According to HSEsol, SnCaBaAsP [Cmc2$_1$] (remark: doubtful: it includes the strain energy of another functional's geometry) has a mixing enthalpy with respect to Cmc21 BaCaSnAs$_2$ and Cmc21 BaCaSnP$_2$ of 10.32 meV atom⁻¹.
According to HSE12s, the (110) surface of LaOH [F-43m] (11.9 Å film) (remark: doubtful: it includes the strain energy of another functional's geometry) has a surface energy of 0.77 J/m^2.
According to vdW-DF-C09, a sheet of CaOCl [C2/m] (2-layer stack) has a theoretical energy gap of 2.61 eV.
According to M08-SO, P substituting for N in ZnBa$_3$N$_2$O [P4/mmm] (sublattice concentration 1/8) has a theoretical maximum bandgap in the neighbourhood of the Fermi energy of 3.409 eV and a theoretical HOMO-LUMO gap of 3.409 eV.
At the HSE06 level, P substituting for O in GaLaOS$_2$ [Pbcm] (sublattice concentration 1/8) shows a theoretical maximum bandgap in the neighbourhood of the Fermi energy of 1.786 eV, a theoretical HOMO-LUMO gap of 1.060 eV, a total spin moment per cell of 1 μB and a largest local spin magnetic moment μ$_{spin}$ of 0.344 μB. In the lab, undoped GaLaOS2 (Pbcm) shows a band gap of 3.0 eV (diffuse reflectance).
According to SCAN+rVV10, a (101) film of Ru$_3$TaGe$_2$ (around 11 Å in thickness, indices relative to the ordered structure's axes) has a work function Φ of 4.70 eV.
At the PBEsol level, the (110) surface of Ta5Rh [P4/mmm] (4.6 Å film) shows a work function Φ of 4.51 eV.
According to r2SCAN+rVV10, neutral Ni on the Ti site in Ni$_9$TiSc$_2$ [P4/mmm] (48-atom cell, chemical potentials of the pure elements) (remark: doubtful: it includes the strain energy of another functional's geometry) has a formation energy of 2.43 eV.
At the TM level, the (010) surface of Ta2VO6 [C2/m] (3.7 Å film) (remark: doubtful: it includes the strain energy of another functional's geometry) shows a surface energy of 1.05 J/m^2.
According to PBEsol, a (101)-oriented Ni$_4$Rh$_5$ surface [I4/mmm] (9.9 Å thick layer) has a work function Φ of 5.02 eV.
At the rev-vdW-DF2 level, Si substituting for Ga (3-fold site) in Ba5Ga5Sn [P-6m2] (1 in 20) shows a density of states within about 0.4 eV of the Fermi energy of 0.408 states/eV per atom.
According to HSEsol, a (101)-oriented NiTa$_4$P surface [P4/mcc] (5.7 Å thick layer) has a theoretical energy gap of 0.00 eV.
At the PBEsol level, the (110) surface of YScPd2 [Fm-3m] (9.5 Å film) shows a density of states within about 0.2 eV of the Fermi energy of 0.705 states/eV per atom.
According to r2SCAN+D3(BJ)-ATM, neutral In on the Se site (site 5 of 6) in Ga$_3$In$_5$Te$_2$Se$_6$ [P3m1] (48-site supercell) (remark: doubtful: the moment doesn't fit the electron count, so bands are partly filled on this k-mesh) has a theoretical HOMO-LUMO gap of 0.000 eV.
According to rev-vdW-DF2, NaCl-type strontium sulphide has an atomic volume of 27.4 Å³/atom. Experimentally, SrS (Fm-3m) has a volume of 27.14 Å³/atom (diffraction).
At the LDA level, a (110)-oriented In$_3$ZnSr$_4$ surface [P4/mmm] (5.6 Å thick layer) shows a work function Φ of 2.01 eV.
According to HSE06, a neutral Sn vacancy in Sc3Ir2NiSn3 [P31m] (27-atom cell, from the pure elements) (remark: doubtful: it includes the strain energy of another functional's geometry) has a formation energy of 3.12 eV.
At the r2SCAN level, AlCoHf [P-62m] shows an atomic volume of 15.2 Å³/atom.
At the PBEsol level, Sr3CaS4 [P4/mmm] shows a theoretical energy gap of 2.25 eV.
According to r2SCAN, a (11-20)-oriented BiRhBaO$_6$ surface [P312] (10.8 Å thick layer) has a largest local spin magnetic moment μ$_{spin}$ of 0.697 μB.
According to r2SCAN, a neutral Mg vacancy in MgCdHg2Se4 [P3m1] (32-atom cell) (remark: doubtful: the moment doesn't fit the electron count, so bands are partly filled on this k-mesh) has a total spin moment per cell of 0.785 μB and a largest local spin magnetic moment μ$_{spin}$ of 0.099 μB.
At the PBEsol level, BaZnIn3 [I4mm] shows a density of states within about 0.4 eV of the Fermi energy of 0.358 states/eV per atom.
At the r2SCAN+SOC level, S substituting for Se in Pb$_3$Zr$_5$Se [P6$_3$/mcm] (sublattice concentration 1/4) shows a density of states within about 0.4 eV of the Fermi energy of 0.480 states/eV per atom.
According to PBEsol, a (010)-oriented PtNa$_2$S$_2$ surface [Immm] (9.9 Å thick layer) (remark: doubtful) has a work function Φ of 4.67 eV.